Calculated properties

compound & symmetry & system & functional & remark & highest phonon wavenumber at q = 0 (without LO–TO splitting) [cm⁻¹] & measured \\
\hline
LiCo3Fe3Ge4 & R3m, #160 & - & PET-OMat-S (machine-learned potential) & without LO-TO splitting & 471 & - \\
ZrSi7C8 & P3m1, #156 & - & SevenNet-l3i5 (machine-learned potential) & without LO-TO splitting & 887 & - \\
WTiO4 & P-6m2, #187 & lattice parameters set to WMoO4 values & PBE+D3(BJ) & without LO-TO splitting & 726 & - \\
MgAg2 & Immm, #71 & -0.75% [001] uniaxial strain & EAM (force field) & doubtful: it relaxed to a cell whose proportions differ from the given one's by over 8%; without LO-TO splitting & 267 & - \\
Li2SeO4 & Cmcm, #63 & lattice parameters set to Li2SO4 values & PBEsol & without LO-TO splitting & 923 & - \\
TiO2 & P3221, #154 & -1.6% isotropic strain within the (0001) plane & GFN1-xTB (tight binding) & without LO-TO splitting & 853 & unstrained TiO2 (rutile, P42/mnm): highest zone-centre phonon 826 cm⁻¹ (Raman-active B2g mode) \\
In2AlP2As & P3m1, #156 & - & MACE-MPA-0 (machine-learned potential) & without LO-TO splitting & 411 & - \\
AlYO3 & P3m1, #156 & at 4 GPa & PET-OMAD-S+D3(BJ) (machine-learned potential) & without LO-TO splitting & 717 & - \\
VSi & Cmmm, #65 & - & PET-OMAD-S (machine-learned potential) & without LO-TO splitting & 419 & - \\
TiTaAl2 & Pmmm, #47 & at 6 GPa & PBEsol & without LO-TO splitting & 343 & - \\
SnGe & F-43m, #216 & - & r²SCAN & without LO-TO splitting & 238 & - \\
cubic LaAlO3 & Pm-3m, #221 & +1.12% [001]/[110] shear strain & PET-MAD-S 1.6 (machine-learned potential) & without LO-TO splitting & 657 & - \\
Sr2ScTaO6 & R-3, #148 & - & SevenNet-l3i5 (machine-learned potential) & without LO-TO splitting & 802 & - \\
LaSc5Al2O12 & Cm, #8 & - & SevenNet-0 (machine-learned potential) & without LO-TO splitting & 751 & - \\
Li2SrGeS4 & I-42m, #121 & +1.6% biaxial strain parallel to (001), zero out-of-plane strain & LDA & without LO-TO splitting & 385 & - \\
InGaPAs & R3m, #160 & -2.4% isotropic strain within the (0001) plane & GFN1-xTB (tight binding) & without LO-TO splitting & 332 & - \\
Cd3Se2Te & P3m1, #156 & +3% isotropic strain within the (0001) plane & PBEsol & without LO-TO splitting & 183 & - \\
LiPbSi & P63/mmc, #194 & lattice parameters set to LiPbGe values & PBEsol & without LO-TO splitting & 289 & - \\
rock-salt ScN & - & - & LDA & without LO-TO splitting & 313 & ScN (Fm-3m): highest zone-centre phonon 340.7 cm⁻¹ (film, spectroscopic ellipsometry) \\
LaF3 & Pnma, #62 & - & PBE & without LO-TO splitting & 432 & - \\
Zn2SSe & P3m1, #156 & +0.75% [11-20] uniaxial strain & Stillinger-Weber (force field) & without LO-TO splitting & 445 & - \\
Fe4CoNi3 & P4mm, #99 & - & PET-OMat-S (machine-learned potential) & without LO-TO splitting & 302 & - \\
CoPt2Cu & P2/m, #10 & - & EAM (force field) & without LO-TO splitting & 248 & - \\
KMgSb & P4/nmm & -2% biaxial strain in the (001) plane & LDA & doubtful; without LO-TO splitting & 312 & - \\
W2MoSi6 & C222, #21 & at 10 GPa & PET-OMat-S+D3(BJ) (machine-learned potential) & without LO-TO splitting & 467 & - \\
BaPb2Bi2 & P-3m1, #164 & - & LDA & without LO-TO splitting & 86 & - \\
NaLaNi4Si2 & P-6m2, #187 & - & PET-OMat-S (machine-learned potential) & without LO-TO splitting & 372 & - \\
GeC & R-3m, #166 & - & GFN1-xTB (tight binding) & without LO-TO splitting & 941 & - \\
Zr2NTe & Pmm2, #25 & - & SevenNet-l3i5 (machine-learned potential) & without LO-TO splitting & 335 & - \\
Fe2Ni3Ag3 & P4mm, #99 & - & EAM (force field) & doubtful: it relaxed to a cell whose proportions differ from the given one's by over 8%; without LO-TO splitting & 254 & - \\
trigonal Li2ZrF6 & - & +0.5% isotropic strain within the (0001) plane & PBEsol & without LO-TO splitting & 569 & - \\
GeSe & - & nanosheet & optB86b-vdW & without LO-TO splitting & 229 & - \\